{"formula": "NiHg", "sg": "Pm-3m", "xc": "GGA-PBEsol", "mean density of states in a window of roughly ±0.2 eV centred on EF [states/eV per atom]": 0.608, "mean Fermi velocity ⟨vF⟩ [10⁵ m/s]": 5.534}
{"formula": "HgS", "sg": "P63mc", "case": "initial structure: P63mc, variant 1", "xc": "Stillinger-Weber (force field)", "arithmetic mean of the Voigt and Reuss shear moduli [GPa]": 24.23, "Young's modulus (Voigt–Reuss–Hill average) [GPa]": 65.03, "elastic constant C11 [GPa]": 102.7, "elastic constant C12 [GPa]": 54.02, "elastic constant C13 [GPa]": 49.01, "elastic constant C33 [GPa]": 107.7}
{"formula": "BaMgFeH6", "sg": "F-43m", "xc": "GGA-PBEsol", "unit-cell parameter a [Å]": 7.220, "crystal density [g/cm^3]": 3.945, "avg. NN distance rNN [Å]": 1.806}
{"formula": "HgSO4", "sg": "F-43m", "case": "at 4 GPa", "xc": "GGA-PBE", "unit-cell parameter a [Å]": 8.322, "crystal density [g/cm^3]": 3.418, "avg. NN distance rNN [Å]": 1.578, "minimum first-shell coordination distance d_min of Hg [Å]": 2.138, "longest Hg–neighbour distance in the first coordination sphere [Å]": 2.138, "volume change [%]": -6.315, "expt.": "HgSO4 (orthorhombic, Pmn21) at ambient pressure: density 6.47 g/cm³ (298 K)"}
{"formula": "CsCl-type PdMn", "case": "(110) biaxial strain, ε = +3%", "xc": "DFT-LDA", "atomic volume [Å³/atom]": 14.1, "expt.": "unstrained PdMn (Pm-3m): volume 15.63 Å³/atom (diffraction)"}
{"formula": "Pd3TeSe5", "sg": "P31m", "xc": "GGA-PBEsol", "atomic volume [Å³/atom]": 20.1}
{"formula": "CaF2-type NiSi2", "case": "(001) biaxial strain, ε = -0.75%", "xc": "DFT-LDA", "remark": "without LO-TO splitting", "maximum zone-center phonon frequency (no LO-TO splitting) [cm-1]": 345}
{"formula": "delafossite LuAgO2", "xc": "GGA-PBEsol", "frequency of the lowest Γ-point optical mode (negative values denote imaginary frequencies) [cm-1]": 77.86, "mean high-frequency relative permittivity": 5.377, "direction-averaged n(0)": 2.319, "signed birefringence (nε − nω)": -0.092}
{"formula": "HfMoCSi", "sg": "R3m", "xc": "DFT-LDA", "mean density of states in a window of roughly ±0.2 eV centred on EF [states/eV per atom]": 0.362, "mean Fermi velocity ⟨vF⟩ [10⁵ m/s]": 3.346}
{"formula": "MoTe2", "sg": "P21/m", "xc": "DFT-LDA", "atomic volume [Å³/atom]": 24.8, "expt.": "MoTe2 (P63/mmc): volume 24.96 Å³/atom (diffraction)"}
{"formula": "ordered Ga0.75Al0.25N", "sg": "Pm", "case": "at 5 GPa", "xc": "PBEsol+D3", "orientationally averaged effective hole mass (harmonic average) [m_e]": 0.510}
{"formula": "wurtzite CdTe", "sg": "P63mc", "case": "starting from the wurtzite structure", "xc": "r²SCAN", "bulk modulus B0 [GPa]": 40, "expt.": "CdTe (cubic, F-43m): bulk modulus 42.4 GPa (298 K)"}
{"formula": "TaRu", "sg": "P4/mmm", "case": "-1% biaxial strain in the (110) plane", "xc": "GGA-PBEsol", "atomic volume [Å³/atom]": 15.3, "expt.": "unstrained TaRu (P4/mmm): volume 15.79 Å³/atom (diffraction)"}
{"formula": "Ga3Al2As3Sb2", "sg": "I-4m2", "xc": "GGA-PBE", "remark": "without LO-TO splitting", "maximum zone-center phonon frequency (no LO-TO splitting) [cm-1]": 348}
{"formula": "ordered Cd0.5Zn0.5O", "sg": "R3m", "case": "(11-20) biaxial strain, ε = -1%", "xc": "PBE+D4", "frequency of the lowest Γ-point optical mode (negative values denote imaginary frequencies) [cm-1]": 50.82}
{"formula": "pyrochlore In2Mn2O7", "case": "opposite spins on successive (001) layers", "xc": "HSE", "computed electronic band gap [eV]": 2.65}